Computed values

When substitutional W in gray tin (elemental tin) (1 in 32) is calculated with r2SCAN meta-GGA, the lattice constant a is 6.543 Å, the mean distance from the doped site to its 4 nearest neighbours is 2.662 Å and the change in volume per atom is -1.112 %.

Experiment gives K2ZnBr4 (P21/m) a = 7.215, c = 9.188 Å (X-ray diffraction, on the paper's own axes). When dipotassium tetrabromozincate (space group P21/m) is calculated with GGA-PBEsol, the lattice constant a is 7.227 Å, the lattice constant b is 7.382 Å and the lattice constant c is 9.037 Å.

When B on the Cu site in stannite Cu2HgSnTe4 (1 in 8) is calculated with r2SCAN meta-GGA, the lattice constant a is 6.233 Å, the lattice constant c is 12.50 Å, the mean distance from the doped site to its 4 nearest neighbours is 2.342 Å and the change in volume per atom is 0.238 %.

When Mo5S6Se4 (space group Cm) is calculated with r2SCAN+D3(BJ), the lattice constant a is 12.79 Å, the lattice constant b is 3.224 Å and the lattice constant c is 14.45 Å.

We ran r2SCAN meta-GGA on Cd substituting for Mn in Mn2Co4AlGe (space group R-3m) (1 in 8) and found that its lattice constant a is 4.050 Å, its lattice constant c is 19.84 Å, its mean distance from the doped site to its 8 nearest neighbours is 2.512 Å and its change in volume per atom is 2.947 %.

We ran r2SCAN meta-GGA on Au on the Zn site in YZnGa (space group P63mc) (1 in 8) and found that its lattice constant a is 4.386 Å, its lattice constant c is 7.249 Å, its mean distance from the doped site to its 3 nearest neighbours is 2.627 Å and its change in volume per atom is 0.902 %.

When HfPtS2Se2 (space group P-3m1) is calculated with r2SCAN+rVV10, the lattice constant a is 3.663 Å and the lattice constant c is 11.56 Å.

When GeSiC (space group I41md) is calculated with r2SCAN meta-GGA, the lattice constant a is 3.397 Å, the lattice constant c is 14.65 Å, the density is 4.427 g/cm³, the mean distance to the nearest neighbour is 1.986 Å and the shortest distance between two atoms is 1.956 Å.

When La2AsSe (space group I41/amd) is calculated with r2SCAN meta-GGA, the lattice constant a is 6.148 Å and the lattice constant c is 12.32 Å.

When Nb on the Al site in Cr3Si-type Mo3Al (12.5% Nb) is calculated with r2SCAN meta-GGA, the lattice constant a is 4.970 Å, the mean distance from the doped site to its 12 nearest neighbours is 2.809 Å and the change in volume per atom is 1.251 %.

We ran r2SCAN meta-GGA on P on the As site in ordered Sc5Sb1.5As1.5 (space group P-62m) (1 in 6) and found that its lattice constant a is 8.184 Å, its lattice constant c is 5.808 Å, its mean distance from the doped site to its 11 nearest neighbours is 2.998 Å and its change in volume per atom is -0.532 %.

We ran r2SCAN meta-GGA on Mo on the Ir site in L12 NbIr3 (1 in 24) and found that its lattice constant a is 3.905 Å, its mean distance from the doped site to its 12 nearest neighbours is 2.766 Å and its change in volume per atom is 0.404 %.

When As on the Bi site (site 2 of 2) in Bi2SbSe3 (space group P-3m1) (1 in 12) is calculated with r2SCAN+D3(BJ), the lattice constant a is 4.145 Å, the lattice constant c is 23.59 Å, the mean distance from the doped site to its 6 nearest neighbours is 2.848 Å and the change in volume per atom is -0.923 %.

When As on the Se site (2-fold site) in PtTeSe4 (space group C2/m) (1 in 24) is calculated with rVV10, the lattice constant a is 12.30 Å, the lattice constant b is 3.910 Å, the lattice constant c is 7.136 Å, the mean distance from the doped site to its 2 nearest neighbours is 2.566 Å and the change in volume per atom is -0.227 %.

When SrLa2S2F4 (space group I4/mmm) is calculated with HSE06 hybrid DFT, the lattice constant a is 4.054 Å, the lattice constant c is 19.79 Å, the density is 5.162 g/cm³, the mean distance to the nearest neighbour is 2.609 Å and the shortest distance between two atoms is 2.489 Å.

When Fe on the Mg site in trirutile magnesium ditantalate (1 in 4) is calculated with r2SCAN meta-GGA, the lattice constant a is 4.735 Å, the lattice constant c is 9.183 Å, the mean distance from the doped site to its 6 nearest neighbours is 2.117 Å and the change in volume per atom is 0.353 %.

When TaMnB4 (space group P6/mmm) is calculated with r2SCAN meta-GGA, the lattice constant a is 3.038 Å and the lattice constant c is 6.391 Å.

When MgZn7O8 (space group Cm) is calculated with r2SCAN meta-GGA, the lattice constant a is 21.53 Å, the lattice constant b is 3.243 Å and the lattice constant c is 5.605 Å.

We ran r2SCAN meta-GGA on Ru substituting for Fe (next to 2 Al and 12 Fe) in Fe3Al (space group P4/mmm) (1 in 24) and found that its lattice constant a is 3.036 Å, its lattice constant c is 5.355 Å, its mean distance from the doped site to its 14 nearest neighbours is 2.697 Å and its change in volume per atom is 1.127 %.

When In3Ga2AlAs6 (space group Pmm2) is calculated with r2SCAN meta-GGA, the lattice constant a is 4.157 Å, the lattice constant b is 12.47 Å and the lattice constant c is 5.906 Å.

When In on the Si site in K2SiP2 (space group Ibam) (1 in 6) is calculated with r2SCAN meta-GGA, the lattice constant a is 6.917 Å, the lattice constant b is 13.00 Å, the lattice constant c is 6.221 Å, the mean distance from the doped site to its 4 nearest neighbours is 2.567 Å and the change in volume per atom is 2.948 %.

We ran r2SCAN meta-GGA on Ca5MgGa2 (space group Fmmm) and found that its lattice constant a is 11.45 Å, its lattice constant b is 11.45 Å and its lattice constant c is 15.48 Å.

We ran GGA-PBEsol on Gd on the Sc site (site 1 of 2) in C-type scandium(III) oxide (1 in 16) and found that its lattice constant a is 9.847 Å, its mean distance from the doped site to its 6 nearest neighbours is 2.255 Å and its change in volume per atom is 1.805 %.

When PbO2 (plattnerite (tetragonal), P42/mnm) is measured, the density is 9.4 g/cm³. When pyrite-type lead(IV) oxide is calculated with r2SCAN meta-GGA, the lattice constant a is 5.378 Å, the density is 10.22 g/cm³, the mean distance to the nearest neighbour is 2.196 Å and the mean distance from O to its 3 nearest neighbours is 2.196 Å.

We ran r2SCAN meta-GGA on Ga substituting for Sn in HfSn2PtS8 (space group C2/m) (1 in 4) and found that its lattice constant a is 12.38 Å, its lattice constant b is 7.355 Å, its lattice constant c is 7.012 Å, its mean distance from the doped site to its 6 nearest neighbours is 2.479 Å and its change in volume per atom is -2.082 %.

When S on the As site (next to 4 Ga) in InGa2P2As (space group Pmm2) (1 in 4) is calculated with r2SCAN meta-GGA, the lattice constant a is 4.027 Å, the lattice constant b is 4.035 Å, the lattice constant c is 16.87 Å, the mean distance from the doped site to its 4 nearest neighbours is 2.456 Å and the change in volume per atom is 0.198 %.

We ran r2SCAN meta-GGA on Cs2AgTlF6 (space group Fm-3m) and found that its lattice constant a is 9.155 Å.

We ran r2SCAN meta-GGA on As on the Te site (site 1 of 5) in Mg2Cd4SeTe5 (space group P3m1) (1 in 15) and found that its lattice constant a is 4.534 Å, its lattice constant c is 22.32 Å, its mean distance from the doped site to its 4 nearest neighbours is 2.576 Å and its change in volume per atom is -1.349 %.

We ran r2SCAN meta-GGA on La8As4PSe3 (space group R-3m) and found that its lattice constant a is 8.697 Å and its lattice constant c is 21.28 Å.

When Sb on the Se site in ordered Sn0.5Ge0.5Se0.5Te0.5 (space group Cm) (1 in 9) is calculated with GGA-PBEsol, the lattice constant a is 7.262 Å, the lattice constant b is 4.173 Å, the lattice constant c is 7.460 Å, the mean distance from the doped site to its 6 nearest neighbours is 2.941 Å and the change in volume per atom is 0.071 %.

We ran r2SCAN meta-GGA on Bi substituting for Sb in La4SbSe3 (space group I4/mmm) (1 in 5) and found that its lattice constant a is 6.245 Å, its lattice constant c is 12.46 Å, its mean distance from the doped site to its 6 nearest neighbours is 3.178 Å and its change in volume per atom is 0.316 %.

When Ge on the As site in Cu9SbAs2S12 (space group I-42m) (1 in 4) is calculated with r2SCAN meta-GGA, the lattice constant a is 5.290 Å, the lattice constant c is 31.74 Å, the mean distance from the doped site to its 4 nearest neighbours is 2.253 Å and the change in volume per atom is -0.182 %.